r2SCAN+rVV10 gives wurtzite CdS [P63mc] a calculated band gap of 1.60 eV. Experiment gives CdS (P63mc) a band gap of 2.5 eV. r2SCANh gives MgHg2Te3 [Cc] a calculated band gap of 1.11 eV. HSEsol predicts that Mg$_{7}$Cd$_{8}$ZnTe$_{8}$Se$_{8}$ [P1] has a calculated band gap of 1.66 eV. hybrid DFT (HSE06) predicts that antiperovskite Pr$_{3}$SnN (remark: 4f levels left out) has a calculated band gap of 0.00 eV. r2SCAN0 gives Ba$_{24}$Sr$_{7}$CaO$_{32}$ [R3m] a calculated band gap of 4.50 eV. hybrid DFT (HSE06) predicts that InAl2N3 [P63mc] has a calculated band gap of 2.48 eV. TASK gives Au$_{9}$Si$_{2}$O$_{8}$(NO$_{3}$) [P1] a calculated band gap of 0.61 eV. r2SCANh predicts that Ga$_{12}$Al$_{3}$BiP$_{16}$ [I$\bar{4}$3m] has a calculated band gap of 1.12 eV. r2SCAN0 predicts that Ba$_{3}$AlO$_{5}$ [P4/mbm] has a calculated band gap of 1.82 eV. DD-RSH-CAM predicts that MgTiN$_{2}$ [R$\bar{3}$m] has a calculated band gap of 1.41 eV. hybrid DFT (HSE06) gives LiBiBr$_{4}$ [P2/c] a calculated band gap of 3.55 eV. hybrid DFT (HSE06) gives SrHf(BO$_{3}$)$_{2}$ [R$\bar{3}$] a calculated band gap of 7.04 eV. DFT (r2SCAN) predicts that Hf$_{2}$Ta$_{2}$Rh [I4/mmm] has a calculated band gap of 0.00 eV. hybrid DFT (HSE06) gives InSbTe$_{3}$ [R3m] a calculated band gap of 0.29 eV. GW (G0W0@r2SCAN) gives CdSO₄ (cadmium(II) sulfate) [Cmcm, orthorhombic] (start: r²SCAN) a calculated band gap of 6.28 eV. TASK gives Mg$_{7}$SiN$_{6}$ [Ibam] a calculated band gap of 3.18 eV. hybrid DFT (HSE06) gives KLuZnTe$_{3}$ [Cmcm] a calculated band gap of 2.06 eV. HSE06+D3 gives Ge$_{2}$Sb$_{2}$Te$_{4}$S [P$\bar{3}$m1] a calculated band gap of 0.23 eV. hybrid DFT (HSE06) predicts that Tl$_{6}$WO$_{12}$ [R$\bar{3}$] has a calculated band gap of 1.37 eV. DFT (r2SCAN) predicts that Ca2TiO4 [Pbam] has a calculated band gap of 3.10 eV. hybrid DFT (HSE06) predicts that Cs15TlTa8I48 [Cm] has a calculated band gap of 0.95 eV. r2SCANh gives GeSi$_{2}$S$_{6}$ [C2/c] a calculated band gap of 2.72 eV. DFT (r2SCAN) gives In8Rh(PF6)7F6 [P1] a calculated band gap of 1.14 eV. r2SCANh predicts that Bi$_{16}$Sc$_{15}$InO$_{48}$ [R3] has a calculated band gap of 4.25 eV.